Computed values

## barium strontium vanadium oxide (Ba3SrV2O9) (P63/mmc)
DFT-r2SCAN results
largest spin moment on one atom: 0.000 μB

## Sr2FeO3Cl (P4/nmm), (100)-layered antiferromagnetic order
DFT-r2SCAN results
largest spin moment on one atom: 3.920 μB
experiment: Sr2FeO3Cl (P4/nmm): ordered moment 3.93 μB (for Fe, at 4 K, by neutron diffraction, on a powder)

## EuCO3 (R3m), at 12 GPa
DFT-PBE results
largest spin moment on one atom: 6.635 μB

## Mn2FePd9 (P4/mmm)
DFT-PBEsol results
largest spin moment on one atom: 3.892 μB

## rubidium manganese sulfide (Rb2MnS2) (Ibam), in the Rb2MnSe2 lattice
DFT-PBE results
largest spin moment on one atom: 4.148 μB

## Rb2FeSe2O6 (R-3m)
PBE+U results
largest spin moment on one atom: 3.760 μB

## CdGeCrO4 (Pnma)
PBE+U results
largest spin moment on one atom: 3.740 μB

## MnPS3, two-dimensional crystal, in the MnPSe3 lattice
HSEsol results
largest spin moment on one atom: 4.448 μB